{"compound": "stannite Cu2CdGeSe4", "space_group": "I-42m", "system": "-0.8% uniaxial strain along [100]", "method": "r²SCAN", "remark": "without LO-TO splitting", "top optical phonon [cm-1]": 264, "expt.": "unstrained Cu2CdGeSe4 (Pmn21): highest zone-centre phonon 277 cm⁻¹ (powder, 295 K, micro-Raman)"}
{"compound": "Cu1 Ge1 Rh2", "space_group": "P4/mmm", "method": "PBEsol", "remark": "without LO-TO splitting", "top optical phonon [cm-1]": 269}
{"compound": "Ba1 Si2", "space_group": "P6/mmm", "system": "uniaxial [11-20] strain of -1%", "method": "MACE-MPA-0 (machine-learned potential)", "remark": "without LO-TO splitting", "top optical phonon [cm-1]": 314, "expt.": "Ba1 Si2 (orthorhombic, Pnma): highest zone-centre phonon 486 cm⁻¹ (film, Raman microscopy)"}
{"compound": "Cu1 Ga1 Mg2 Se4", "space_group": "I-42m", "method": "PBEsol", "remark": "without LO-TO splitting", "top optical phonon [cm-1]": 302}
{"compound": "Co1 W2", "space_group": "Cmmm", "method": "PBEsol", "remark": "without LO-TO splitting", "top optical phonon [cm-1]": 236}
{"compound": "C3 Nb1 Ta2 W3", "space_group": "P3m1", "method": "PET-OMat-S (machine-learned potential)", "remark": "without LO-TO splitting", "top optical phonon [cm-1]": 653}
{"compound": "RbKNaTiOF5", "space_group": "Imm2", "method": "SevenNet-l3i5 (machine-learned potential)", "remark": "without LO-TO splitting", "top optical phonon [cm-1]": 869}
{"compound": "ZrNi5", "space_group": "Cmmm", "method": "PBEsol", "remark": "without LO-TO splitting", "top optical phonon [cm-1]": 266}
{"compound": "Cd1 Mg2 Se4 Zn1", "space_group": "Cm", "system": "biaxial ε∥ = +0.8%, (001) plane", "method": "PBEsol", "remark": "without LO-TO splitting", "top optical phonon [cm-1]": 290}
{"compound": "cinnabar-type HgO", "system": "uniaxial [0001] strain of +0.8%", "method": "r2SCAN+D3(BJ)", "remark": "without LO-TO splitting", "top optical phonon [cm-1]": 595}
{"compound": "HfSnS4", "space_group": "P-3m1", "method": "rVV10", "remark": "without LO-TO splitting", "top optical phonon [cm-1]": 335}
{"compound": "HfCu2", "space_group": "P6/mmm", "system": "+1.5% biaxial strain in the (0001) plane", "method": "r²SCAN", "remark": "without LO-TO splitting", "top optical phonon [cm-1]": 227}
{"compound": "Cs2 Hg3 S8 Zr2", "space_group": "P-1", "method": "PBEsol", "remark": "without LO-TO splitting", "top optical phonon [cm-1]": 386}
{"compound": "Br1 Cl3 I8", "space_group": "P1", "system": "(100) plane strained biaxially by -2.25%, remaining dimensions unchanged", "method": "rVV10", "remark": "without LO-TO splitting", "top optical phonon [cm-1]": 289}
{"compound": "Al1 Ba1 Sr1 Zn1", "space_group": "R3m", "method": "PET-OMat-S (machine-learned potential)", "remark": "without LO-TO splitting", "top optical phonon [cm-1]": 236}
{"compound": "Ca1 N1 Pt1", "space_group": "P4₂/mmc", "system": "biaxial ε∥ = +3%, (110) plane", "method": "HSE06", "remark": "without LO-TO splitting", "top optical phonon [cm-1]": 886}
{"compound": "C2 F4", "space_group": "P2₁/c", "system": "under 3 GPa", "method": "HSE06+D3", "remark": "without LO-TO splitting", "top optical phonon [cm-1]": 1971}
{"compound": "As3 Be1 Cd1 Sb1 Sn2", "space_group": "Cm", "system": "biaxial ε∥ = -3.6%, (001) plane", "method": "SG4", "remark": "without LO-TO splitting", "top optical phonon [cm-1]": 524}
{"compound": "2H-NbS₂", "system": "applied [1-100]–[0001] shear of +6.75%", "method": "GFN1-xTB (tight binding)", "remark": "without LO-TO splitting", "top optical phonon [cm-1]": 358, "expt.": "unstrained NbS2 (3-layer polytype, R3m): highest zone-centre phonon 450 cm⁻¹ (Raman spectroscopy)"}
{"compound": "Mo1 Ta2 Zn1", "space_group": "P4/mmm", "method": "PBEsol", "remark": "without LO-TO splitting", "top optical phonon [cm-1]": 241}
{"compound": "Nb6AlBi", "space_group": "Pm-3", "system": "on the lattice of Nb6InBi", "method": "MACE-MPA-0 (machine-learned potential)", "remark": "without LO-TO splitting", "top optical phonon [cm-1]": 183}
{"compound": "K2 O4 Pb1 Zn1", "space_group": "P2/m", "system": "lattice fixed to that of K₂CdPbO₄", "method": "SevenNet-l3i5 (machine-learned potential)", "remark": "without LO-TO splitting", "top optical phonon [cm-1]": 439}
{"compound": "Cu3 P1 Se4", "space_group": "P-43m", "method": "HSE03", "remark": "without LO-TO splitting", "top optical phonon [cm-1]": 371}
{"compound": "Mo2SSe2Te", "space_group": "Pm", "system": "+2% biaxial strain in the (001) plane, other dimensions held", "method": "SevenNet-l3i5+D3(BJ) (machine-learned potential)", "remark": "without LO-TO splitting", "top optical phonon [cm-1]": 357}